Simulation summary

| compound | space group | system | method | remark | result | observed |
|---|---|---|---|---|---|---|
| Tl2In4O7 (thallium indium oxide) | P-3, No. 147 | - | r²SCAN+rVV10 | - | modulus of elasticity in shear 36 GPa; elastic modulus (E) 95 GPa | - |
| BeTiN2 (beryllium titanium nitride) | I-42d, No. 122 | - | r²SCANh | - | calculated smallest direct gap 3.23 eV; density ρ 3.59 g/cc | - |
| mullite-type Bi2Fe4O9 | - | - | DFT (r2SCAN) | the magnetic order is undecided | largest site-resolved magnetic moment 3.81 μB | ordered moment = 3.52 μB (single crystal, for Fe, 15 K, single-crystal neutron diffraction) |
| NaLuMnSc2F12 | P3, No. 143 | - | DFT (r2SCAN) | - | ΔH_f -3.9 eV/atom | - |
| CaV2B6 (calcium vanadium boride) | P6/mmm, No. 191 | - | DFT (PBE) | - | total magnetic moment per atom 0.0 μB per atom | - |
| Li2InAlS4 (lithium indium aluminum sulfide) | Pc, No. 7 | - | hybrid DFT (HSE06) | - | calculated VBM–CBM gap 4.0 eV | - |
| BaNi2Ru2B4 (barium nickel ruthenium boride) | P-4, No. 81 | - | DFT (PBE) | - | modulus of elasticity in shear 83 GPa; elastic modulus (E) 215 GPa | - |
| LiBiSe2 (lithium bismuth selenide) | P-3m1, No. 164 | - | r²SCANh | - | calculated smallest direct gap 1.87 eV; density ρ 6.37 g/cc | - |
| NiPt6Si (nickel platinum silicide) | Fm-3m, No. 225 | - | DFT (r2SCAN) | - | density ρ 18.06 g/cc; cohesive energy 5.64 eV/atom; D(E_F) 0.79 per eV per atom | - |
| Mo-Pt compound MoPt2 | Immm, No. 71 | - | DFT (PBE) | - | total magnetic moment per atom 0.0 μB per atom | - |
| Ba2OsH6 (barium osmium hydride) | Fm-3m, No. 225 | - | DFT (PBE) | - | total magnetic moment per atom 0.0 μB per atom | - |
| MnVBr4 (manganese vanadium bromide) | P21/c, No. 14 | - | r²SCAN+U | - | largest site-resolved magnetic moment 4.54 μB; magnetic polarization J 0.00 T; FM stabilisation energy against the most favourable competing order -8 meV per magnetic atom | - |
| Hf-Au-Al compound HfAuAl | P-6m2, No. 187 | - | DFT (r2SCAN) | - | total magnetic moment per atom 0.0 μB per atom | - |
| Te4O11F2 | C2221, No. 20 | - | DFT (r2SCAN) | - | density ρ 6.31 g/cc; energy above the lowest-energy combination of other phases 64 meV atom⁻¹; cohesive energy 3.52 eV/atom | - |
| BaGeN2 | I-42d, No. 122 | - | hybrid DFT (HSE06) | - | calculated VBM–CBM gap 3.7 eV | - |
| Ba-Sr-Rh-Au compound BaSrRh3Au | R3m, No. 160 | - | DFT (r2SCAN) | - | largest site-resolved magnetic moment 0.39 μB; magnetic polarization J 0.00 T; absolute spin polarisation at the Fermi level 0.0 %; FM stabilisation energy against the most favourable competing order -12 meV per magnetic atom | - |
| LuCoI4F | P-42c, No. 112 | transition: Néel | r²SCAN+U fit to orders, mean field | - | Néel temperature in the mean-field approximation from a fit to the energies of magnetic configurations 2 K | - |
| Co-Mo-Ga compound Co2MoGa | Fm-3m, No. 225 | - | DFT (r2SCAN) | - | largest site-resolved magnetic moment 1.33 μB; magnetic polarization J 0.69 T; absolute spin polarisation at the Fermi level 97 %; FM stabilisation energy against the most favourable competing order 115 meV per magnetic atom | - |
| K2Sr8O9 (potassium strontium oxide) | R-3m, No. 166 | - | hybrid DFT (HSE06) | - | calculated smallest direct gap 1.35 eV | - |
| LaHCl2 | P63/mmc, No. 194 | - | diffusion Monte Carlo on cohesion (with LDA's fixed nodes) | - | cohesive energy E_coh from diffusion quantum Monte Carlo 4.53 eV/atom | - |
| Pd5SbP | P4/mmm | - | DFT (r2SCAN) | - | calculated VBM–CBM gap 0.0 eV | - |
| CrWCl6 (chromium tungsten chloride) | P2/m, No. 10 | gap: own, wavelength: 589, thickness: 500 | r²SCAN+U with independent particles and r²SCAN+U's gap | - | high-frequency dielectric constant ε_∞ in the independent-particle approximation 3.13 | - |
| AlB2-type CrB2 | P6/mmm | no spin | DFT (r2SCAN) | - | compression modulus 305 GPa | CrB2 (P6/mmm): bulk modulus = 230 GPa (powder, high-pressure X-ray diffraction) |
| NaBaFe2O6 | P4/mmm | - | DFT (r2SCAN) | - | largest site-resolved magnetic moment 2.91 μB; magnetic polarization J 0.81 T; absolute spin polarisation at the Fermi level 46 %; FM stabilisation energy against the most favourable competing order 63 meV per magnetic atom | - |
| Cs7GdO4S | R3, No. 146 | - | DFT (PBE) | - | average volume per atom 38 Å³ per atom | - |
| Cs2ZnTiTe4 | I-42m | - | DFT (PBE) | - | average volume per atom 39 Å³ per atom | - |
| Ca2MnMoO6 | R-3 | - | r²SCAN+U | - | total magnetic moment per atom 0.3 μB per atom | - |
| Zr2N2S | P-3m1 | - | DFT (r2SCAN) | - | density ρ 5.52 g/cc; energy above the lowest-energy combination of other phases 11 meV atom⁻¹; cohesive energy 6.75 eV/atom | - |
| In4Sn3O12 | P-1 | - | hybrid DFT (HSE06) | - | calculated smallest direct gap 2.85 eV | In4Sn3O12 (R-3): optical gap = 3.5 eV (rough estimate from transmission spectrum, degenerate n-type sputtered film, optical transmission) |
| Na2Be4CP2 | I4/mmm, No. 139 | - | a fit to the RPA's screening (on r²SCAN's bands) | - | inverse screening length 1.27 Å⁻¹ | - |
| ZnCl2 (zinc chloride) | R-3m, No. 166 | - | DFT (r2SCAN) | - | total magnetic moment per atom 0.0 μB per atom | - |
| Eu-Ag compound EuAg5 | P6/mmm, No. 191 | - | DFT (PBE) | - | largest site-resolved magnetic moment 6.85 μB; magnetic polarization J 0.64 T; absolute spin polarisation at the Fermi level 36 %; FM stabilisation energy against the most favourable competing order 9 meV per magnetic atom | - |